Computed values

r²SCAN's bands fitted to HSE06's (with spin-orbit coupling) gives CuPt-ordered GaAs0.5P0.5 an electronic band gap used (HSE06 hybrid functional, spin-orbit effects included) of 1.77 eV.
r2SCAN gives MoFeB (space group Pnma) an E_form of -0.3 eV atom⁻¹.
r2SCAN gives rhombohedral In2MgN2 (space group R-3m, #166) a BTE-calculated LTC along the a axis at room temperature using r2SCAN of 9.87 W/m·K, a b-axis lattice thermal conductivity at room temperature from the Boltzmann transport equation with r2SCAN of 9.87 W/m·K, a c-axis phonon thermal conductivity κ_ph at room temperature (Boltzmann transport equation, r²SCAN meta-GGA) of 9.24 W/m·K, a r2SCAN BTE mean free path Λ_50 at 50% thermal conductivity accumulation at room temperature of 34.7 nm, a κ_L (avg., isotopically pure, 300 K, r2SCAN-BTE) of 9.68 W/m·K and a fractional four-phonon contribution to the inverse lifetime of heat-carrying phonons at room temperature from Boltzmann transport theory at the r2SCAN level of 7.1 %.
r²SCAN, harmonic gives tetragonal CdPd5Sb (space group P4/mmm, #123) a lowest zone-center optical phonon frequency from r2SCAN (imaginary modes shown as negative) of 90 1/cm, a maximum Γ-point phonon frequency ω_max (r²SCAN, no non-analytic term correction) of 210 1/cm, a r2SCAN minimum phonon frequency ω_min over cell-doubling modes (< 0 if imaginary) of 46 1/cm, a r2SCAN most negative phonon frequency (0 if no imaginary modes) of 0 1/cm, a highest lattice vibrational frequency from the r2SCAN meta-GGA of 239 1/cm and a first moment of the normalized r2SCAN phonon density of states of 129 1/cm.
PBEsol predicts that the (100) surface of NiGa5 (space group I4/mcm) (no spin) has a surface energy γ of 1.0 J/m2.
r2SCAN predicts that Er2Mg2Rh (space group I4/mmm) (remark: 4f moments left out) has a magnetic moment per atom of 0.0 μB/atom.
Boltzmann equation in r²SCAN gives monoclinic CdCu2SiSe2S2 (space group C2, #5) a relative coherence contribution to the lattice thermal conductivity at room temperature (BTE, r2SCAN) of 2.98 %, a maximum-to-minimum directional phonon thermal conductivity ratio at room temperature from the r²SCAN functional of 1.2, a minimum over directions of the r2SCAN lattice thermal conductivity (LTC) at room temperature of 2.93 W/m·K, a mean relative phonon linewidth at room temperature (r2SCAN) of 3.4 % and a Tr(κ_L)/3 at room temperature from DFT (r2SCAN) and the Boltzmann transport equation of 3.27 W/m·K.
a photodiode's simulation (drift-diffusion, with HSE06's gap and AMSET on r²SCAN's bands) gives cubic antiperovskite Ca3SbN a photodiode cut-off frequency of 4.86 GHz, a η × f_3dB of 4.86 GHz, a photodiode saturation current density of 355.4 A/cm² and a photodiode quantum efficiency (QE) at 355 nm of 100 %.
In the lab, Ni5La (phase not stated) shows a work function of 3.47 eV (1200 to 1450 K, thermionic, at maximum emission current, thermionic emission). r2SCAN gives a CaCu5-type Ni5La(21-31) slab a work function φ of 3.7 eV.
r²SCAN+U predicts that rhombohedral Fe4CoZnO8 (space group R3m, #160) has an E_form of -1.6 eV atom⁻¹.
r²SCAN+rVV10 predicts that orthorhombic In3Sc7 (space group Cmmm, #65) has a shear modulus of elasticity of 39 GPa and a Young's modulus of elasticity of 99 GPa.
BSE on r²SCAN gives cubic Ca3NF3 (space group Pm-3m, #221) a X-ray linear dichroism (XLD) at the nitrogen K edge of 0.00 Mb and a BSE core-exciton binding energy of the first N K-edge peak of 0.1 eV.
r²SCAN, harmonic predicts that tetragonal Cd5Au3 (space group I4/mcm, #140) has a maximum Γ-point phonon frequency ω_max (r²SCAN, no non-analytic term correction) of 216 1/cm, a r2SCAN most negative phonon frequency (0 if no imaginary modes) of -7 1/cm, a lowest zone-center optical phonon frequency from r2SCAN (imaginary modes shown as negative) of 25 1/cm, a highest lattice vibrational frequency from the r2SCAN meta-GGA of 216 1/cm and a r2SCAN minimum phonon frequency ω_min over cell-doubling modes (< 0 if imaginary) of -7 1/cm.
r2SCAN predicts that tetragonal Ag2CaRbTe4 (space group I4mm, #107) has a crystallographic density D_x of 5.82 g cm⁻³, an E_compound − E_competing phases of 39 meV per atom, an E_coh of 2.98 eV atom⁻¹ and a DOS at E_F of 0.24 per eV per atom.
rev-vdW-DF2 predicts that hexagonal AlScCO (space group P63mc, #186) has an E_form of -1.9 eV atom⁻¹.
r2SCAN gives tetragonal AgCoTi4 (space group P4/mmm, #123) (remark: the magnetic order is undecided) a largest local moment of 1.20 μB, a volume magnetization μ_0M of 0.06 T, an absolute value of the spin polarization at E_F of 6 % and a FM stabilisation energy against the most favourable competing order of 1 meV per magnetic atom.
DD-r²SCANH with spin-orbit coupling predicts that rhombohedral BaHfB2O6 (space group R-3c, #167) has an E_g^dir − E_g (DD-r2SCANH) of 0.00 eV.
r2SCAN gives orthorhombic IrSc3 (space group Pnma, #62) an E_form of -0.7 eV atom⁻¹.
r2SCAN predicts that a double perovskite NbInBa2O6(211) slab has a surface energy γ of 1.3 J/m2.
In experiments on AlSb (F-43m), the volume is 28.86 Å³/atom (diffraction). r2SCAN gives zinc-blende AlSb an average volume per atom of 29 Å³ per atom.
r2SCAN gives DyRuB2 (space group Pnma) a shear modulus of elasticity of 116 GPa and a Young's modulus of elasticity of 291 GPa.
AMSET without the carriers' screening of phonons (r²SCAN's bands fitted to HSE06's, with spin-orbit coupling) gives MgIn2SnAs4 (space group I-42m) a Seebeck coefficient calculated with AMSET at 600 K and an electron concentration of 10¹⁹ cm⁻³ of -98 μV K⁻¹, a polar optical phonon scattering rate of electrons in the pure crystal at 600 K of 19.9 per ps, a fraction of electron scattering due to polar phonons in the pure crystal at 600 K of 95 % and an electrical conductivity at an electron concentration of 10¹⁹ cm⁻³ and 600 K (AMSET) of 831 S/cm.
HSE06 gives orthorhombic IrMnNi2O8 (space group Cmmm, #65) a calculated bandgap energy of 0.0 eV.
r2SCAN predicts that the (111) surface of BaZn2Sn2 (space group P4/nmm) has a work function φ of 3.5 eV.